CdPb2S5Sn2 in R-3m was studied in HSE06, where its computed lowest direct bandgap equals 0.660 eV. The (101) surface plane of Al3IrRh2 in P4/mmm (11.3 Å film) was studied in LDA, where its DOS within ~0.2 eV of EF equals 0.312 states/eV per atom. Within HSE06, PdPtSe2Te2 in Pc is found to have a computed E_gap (HOMO-LUMO) of 0.000 eV. Within DD-r2SCANH, Hf substituting for W in scheelite SrWO4 in I41/a (12.5% Hf) is found to have a computed maximum bandgap in the neighbourhood of the Fermi energy of 4.109 eV, a computed E_gap (HOMO-LUMO) of 0.000 eV, a total magnetization of the cell of 2 μ_B and a maximum local spin moment of 0.476 μ_B. A (100) thin film of CoLaNiP2 (about 8 Å thick, with Y for the outermost La) was studied in r2SCAN, where its computed band gap equals 0.00 eV. Within r2SCAN+rVV10+SOC, the (110) surface of Ba8Pt3Pd2 in C2/m (22.9 Å film) (remark: doubtful: it includes the strain energy of another functional's geometry) is found to have a γ_surf of 0.54 J m⁻². Within HSE06, ordered Cs1.5Rb0.5S in P-4m2 is found to have a lattice constant a of 5.713 Å and a lattice parameter c of 8.078 Å. Co4Fe5 in I4/mmm was studied in PET-OMat-S (machine-learned potential), where its enthalpy of formation equals -0.03 eV per atom. A hafnium atom occupying an yttrium lattice site (next to 2 Pt, 1 S and 3 Se) in PtSSe2Y4 in P2/m (1 in 16) was studied in PET-OMAD-S (machine-learned potential), where its substitution energy E_sub equals 1.27 eV. Within SOGGA, AsPd2SnSr in Fmm2 is found to have a computed band gap of 0.00 eV. A neutral silicon vacancy (site 6 of 8) in Ir3Ni4PtSi8 in Pm (32-atom cell, from the pure elements) was studied in mBEEF (remark: doubtful: it includes the strain energy of another functional's geometry), where its defect formation energy equals 2.38 eV. The (010) surface plane of Ba2IrO3 in Immm (8.0 Å film) was studied in HSE03, where its vacuum work function equals 2.15 eV. Within optB88-vdW, the (100) surface plane of ordered Sr0.7Ca0.3 in P-1 (11.1 Å film) (remark: doubtful) is found to have a DOS within ~0.2 eV of EF of 1.314 states/eV per atom. Within HISS, Au2RhY in I-4m2 is found to have a DOS within ~0.4 eV of EF of 0.282 states/eV per atom. The (101) surface plane of Ni2PdTi3 in P4/mmm (10.8 Å film) was studied in r2SCAN+rVV10, where its vacuum work function equals 4.26 eV. TaCo2Al in Fm-3m was studied in AM05, where its DOS within ~0.4 eV of EF equals 0.642 states/eV per atom, its spin polarization P close to the Fermi level equals -7.83 % and its maximum local spin moment equals 0.905 μ_B. Experimentally, TaCo2Al (Fm-3m) has an ordered moment of 0.75 μB (for Co). A neutral cadmium vacancy in ordered Mg0.5Cd0.25Zn0.25O in P4/mmm (32-atom cell, from the pure elements) was studied in LDA (remark: doubtful: it includes the strain energy of another functional's geometry), where its defect formation energy equals 3.80 eV. Within r2SCAN, the (010) surface plane of CdCu2In2Se5 in Cm (4.1 Å film) is found to have a computed band gap of 1.07 eV. Within HSE06, an oxygen atom occupying a nitrogen lattice site in Mo3N2 in R-3m (1 in 14) is found to have a substitution energy E_sub of -0.84 eV. The (10-10) surface of ScCuGe in P-62m (16.7 Å film) was studied in HISS (remark: doubtful: it includes the strain energy of another functional's geometry), where its γ_surf equals 1.82 J m⁻². Within PBEsol, MnFe2Ni3 in P4/nmm is found to have an enthalpy of formation of 0.00 eV per atom. Within r2SCAN, Pt2AsN3 in P21 is found to have a DOS within ~0.4 eV of EF of 0.143 states/eV per atom. The (11-20) surface plane of Cu3Ni2Pt in P3m1 (5.2 Å film) was studied in HSE06, where its total magnetic moment per atom equals 0.35 Bohr magnetons per atom. Pd substituting for Rh in MgZrRh in Pnma (1 in 8) was studied in HSE06, where its substitution energy E_sub equals 0.25 eV.